Calculated properties

According to DFT (LDA), a sheet of Sn3SSe5 in R3 (1 layer) has a calculated minimum direct energy gap of 1.151 eV. When bulk Sn3SSe5 (alloy, P-3m1) is measured, the optical gap is 1.41 eV (300 K, piezoreflectance).